Simulation summary

crystal & symmetry & system & observed & theory & remark & result \\
\hline
Hg$_{2}$S$_{4}$Si & I$\bar{4}$2m & - & - & MACE-MPA-0 (machine-learned potential) & - & lowest zone-center optical phonon frequency (negative if imaginary) 16.56 cm-1 \\
Co$_{4}$Sc$_{3}$Ta & P4/mmm & (001) biaxial strain, ε = +1% & - & MACE-MPA-0 (machine-learned potential) & - & strain energy 2.464 meV per atom; direction-averaged in-plane stress σ$_{ip}$ (positive for tension) 2.618 GPa \\
Ge$_{2}$Ir & Fm$\bar{3}$m & - & - & MACE-MPA-0 (machine-learned potential) & - & polycrystalline longitudinal elastic wave velocity v$_{l}$ 4.153 km s⁻¹; v$_{t}$ (polycrystal) 1.549 km s⁻¹; Debye temperature Θ$_{D}$ from the average sound velocity 201.6 K \\
C8H12 & C2/c & at 4 GPa & - & TASK & - & computed band gap 7.29 eV \\
LaMoN$_{3}$ & Ama2 & - & - & evGW0@r2SCAN & - & onset of the high-absorption region (α ≥ 10/μm) 2.951 eV; spectral reflectance at 589 nm 25.12 %; refractive index at 589 nm 3.009; optical constant k at λ = 589 nm 0.042; refractive index at 193 nm 2.469; optical constant k at λ = 193 nm 1.665 \\
C28H16N2 & C2/c & at 6 GPa & - & HSE06+D3 & - & computed band gap 1.92 eV \\
CrF$_{6}$Hg & R$\bar{3}$ & - & - & optPBE-vdW & - & N(E) within ~0.2 eV of E$_{F}$ 0.808 states/eV per atom; spin polarisation in the vicinity of the Fermi level 100 %; maximum local spin moment 1.914 Bohr magnetons \\
In$_{2}$MgSe$_{6}$Si & R$\bar{3}$ & - & - & SevenNet-l3i5 (machine-learned potential) & - & V/N 24.1 Å3/atom \\
Fe$_{6}$Si & R$\bar{3}$m & spin-paired calculation & - & RPA@PBEsol & doubtful: it includes the strain energy of another functional's geometry & energy relative to the ferromagnetically initialized state 456.2 meV per Fe atom \\
C14H8Se2 & Pbca & at 1 GPa & - & HSE06+D3 & - & average electron effective mass 1.96 mₑ \\
half-Heusler PbPdZr & - & - & - & MACE-MPA-0 (machine-learned potential) & - & V/N 22.7 Å3/atom \\
InZn$_{8}$ & I4/mmm & - & - & MS-B86bl & doubtful & N(E) within ~0.2 eV of E$_{F}$ 0.294 states/eV per atom \\
InLaNi & P$\bar{6}$2m & - & - & MACE-MPA-0 (machine-learned potential) & - & ΔE$_{f}$ -0.48 eV atom⁻¹ \\
zinc-blende GeSn & - & - & - & r2SCAN & - & polycrystalline longitudinal elastic wave velocity v$_{l}$ 4.316 km s⁻¹; v$_{t}$ (polycrystal) 2.560 km s⁻¹; Debye temperature Θ$_{D}$ from the average sound velocity 275.4 K \\
Co$_{2}$Fe$_{2}$MnPt & Cmmm & - & - & PET-OMat-S (machine-learned potential) & - & lowest zone-center optical phonon frequency (negative if imaginary) 67.12 cm-1 \\
Au4Sn2BiSb & P2 & - & - & r2SCAN & doubtful: it includes the strain energy of another functional's geometry & E − E(I4/mmm ordering) 0.496 meV per atom \\
Sn2CdBr6 & P-31m & - & - & revTPSS & - & computed direct gap E$_{g}$,dir 2.352 eV \\
Cd3ZnS2Te2 & R3m & - & - & HSE06 & - & computed direct gap E$_{g}$,dir 0.963 eV; hole conductivity effective mass (directional harmonic mean) 0.315 mₑ \\
AlGaS$_{4}$Zn & I$\bar{4}$ & at 0.5 GPa & - & HSE06@PBE & - & computed band gap 4.05 eV \\
Ir$_{2}$MgMo & P4/mmm & - & - & PBEsol & without LO-TO splitting & ω$_{max}$(Γ) 307 cm-1 \\
sulphur dioxide (SO$_{2}$) & Aea2 & -1% strain applied along the [010] axis & unstrained SO2 (Aea2): volume = 18.45 Å³/atom (143 K, diffraction) & r2SCAN+D3(BJ) & - & V/N 16.8 Å3/atom \\
CoNi$_{3}$Ti$_{4}$ & P$\bar{1}$ & ordering with P$\bar{1}$ symmetry, 50% of pairs unlike & - & r2SCAN & - & V/N 13.3 Å3/atom \\
V3PO7 & R3m & spins 120° order & - & HSE06 & - & computed direct gap E$_{g}$,dir 3.422 eV; maximum local spin moment 1.825 Bohr magnetons; E − E(FM start) 14.27 meV per V atom \\
Fe$_{5}$Pb & P4/mmm & - & - & LDA (VWN) & - & N(E) within ~0.2 eV of E$_{F}$ 0.969 states/eV per atom; spin polarisation in the vicinity of the Fermi level -38.43 %; maximum local spin moment 2.606 Bohr magnetons \\